- WTe2, 2D sheet, +1.6% uniaxial strain in its plane, at right angles to a shortest lattice vector, other dimensions held: DFT (PBEsol) average distance from each atom to its closest neighbor 2.710 Å, z_max − z_min of the atomic positions 3.599 Å, minimum distance from W to its nearest neighbors 2.710 Å, largest W–ligand distance in the first coordination shell 2.719 Å
- Zn3CdS2Se2 in R3m: hybrid DFT (HSE06) calculated direct gap Eg,dir 2.385 eV
- SiGe in I-4m2, +3% uniaxial strain along [110]: DFT (PBEsol) lattice constant a 3.969 Å, lattice parameter c 16.46 Å, density 3.872 g/cm^3, average distance from each atom to its closest neighbor 2.402 Å, minimum distance from Si to its nearest neighbors 2.382 Å, largest Si–ligand distance in the first coordination shell 2.411 Å
- Sn2Si4C3Ge3 in P3m1: DFT (PBE) average DOS within approximately ±0.4 eV of the Fermi level 0.109 states/eV per atom
- Al3B5N8 in Pmm2, at 2 GPa: rev-vdW-DF2 electron effective mass 0.75 m_0
- HfSSe, sheet: DFT-LDA (remark: doubtful: the result may have an error that comes from the set-up or the analysis) electron effective mass 0.62 m_0
- Ti3ZrSi2Ge2 in Pm: revPBE heat of formation -0.67 eV atom⁻¹
- CuSnO2 in P4mm: PBE+D3(BJ) (remark: doubtful) cell volume per atom 15.3 Å^3/atom
- Hf2Ti2VN5 in I4/mmm: DFT (PBE) average DOS within approximately ±0.2 eV of the Fermi level 0.485 states/eV per atom
- Ag5Cl3I2 in Immm, +3% biaxial strain in the (001) plane: GFN1-xTB (tight binding) cell volume per atom 25.0 Å^3/atom
- InAlO3 in Cm, -1% biaxial strain in the (010) plane: DFT (PBE) cell volume per atom 11.4 Å^3/atom
- V2Nb2TaN5 in R3m: DFT (PBEsol) average DOS within approximately ±0.2 eV of the Fermi level 0.644 states/eV per atom
- HfSiO4 in P2, -2.25% uniaxial strain along [010], other dimensions held: DFT (r2SCAN) average distance from each atom to its closest neighbor 1.694 Å, minimum distance from Si to its nearest neighbors 1.606 Å, largest Si–ligand distance in the first coordination shell 1.621 Å
- Hf2ZrN4 in R3m: DFT (r2SCAN) (remark: doubtful: it includes the strain energy of another functional's geometry) heat of formation -1.83 eV atom⁻¹
- BiTiSr2O6 in Fm-3m: LAK average DOS within approximately ±0.2 eV of the Fermi level 0.194 states/eV per atom
- Zr2SnSrO6 in P4/mmm, at 4 GPa: DFT (PBE) calculated band gap 2.99 eV
- NbC in Fm-3m, on the lattice of VC: DFT (PBE) average DOS within approximately ±0.2 eV of the Fermi level 0.291 states/eV per atom, Fermi velocity averaged over the Fermi surface 9.510 10⁵ m/s
- VHf3CN3 in Amm2, +1.5% shear strain between [010] and [001]: DFT (PBE) average DOS within approximately ±0.2 eV of the Fermi level 0.363 states/eV per atom, spin polarization ratio near the Fermi energy 12.15 %, maximum local spin moment 0.947 μ_B, strain energy Es 1.198 meV per atom, τ 2.246 GPa
- CdPbSe2 in P4/mmm: DFT (PBEsol) bulk modulus K 60 GPa
- Zr2NTe in Pmm2, -1.5% biaxial strain in the (100) plane: DFT (PBE) average DOS within approximately ±0.2 eV of the Fermi level 0.565 states/eV per atom, strain energy Es 7.488 meV per atom, average in-plane normal stress (+ tensile, − compressive) -4.339 GPa
- PbGaCr6 in Pm-3: DFT (PBE) density 9.066 g/cm^3, average distance from each atom to its closest neighbor 2.229 Å, lattice constant a 4.760 Å, average Cr-site bond length (14 nearest neighbors) 2.771 Å
- Zr3Sr2BaO9 in Cmmm: rigid-ion Morse (force field) frequency of the lowest Γ-point optical mode (negative values denote imaginary frequencies) 70.98 cm⁻¹
- InScN2 in Cm: DFT (PBEsol) electron effective mass 0.19 m_0
- 4H-SiC, +1% uniaxial strain along [11-20]: LAK cell volume per atom 10.5 Å^3/atom; vs experiment: unstrained SiC (R3m): volume 10.36 Å³/atom (diffraction)
- NiRu2 in P-3m1: DFT (r2SCAN) (remark: doubtful: it includes the strain energy of another functional's geometry) heat of formation 0.18 eV atom⁻¹
- Pb6S5Se in C2/m: DFT (r2SCAN) heat of formation -0.67 eV atom⁻¹
- PtVS2Se2 in P-3m1: DFT-LDA average DOS within approximately ±0.2 eV of the Fermi level 0.484 states/eV per atom, spin polarization ratio near the Fermi energy 73.72 %, maximum local spin moment 1.230 μ_B
- Cr3HfN4 in Pm-3m: DFT (PBEsol) (remark: not the ground state) lattice constant a 4.251 Å, density 8.441 g/cm^3, average distance from each atom to its closest neighbor 2.126 Å
- Ta2VW3 in Cmmm: DFT (PBE) average DOS within approximately ±0.2 eV of the Fermi level 0.796 states/eV per atom
- BiRbF4 in R-3m: DFT (r2SCAN) hole effective mass (harmonic mean over directions) 2.788 m_0
- Al4P3As in R3m: DFT (PBE) hole effective mass (harmonic mean over directions) 0.338 m_0
- NiNb2O6 in P-1: DFT (r2SCAN) (remark: doubtful: it includes the strain energy of another functional's geometry) heat of formation -2.47 eV atom⁻¹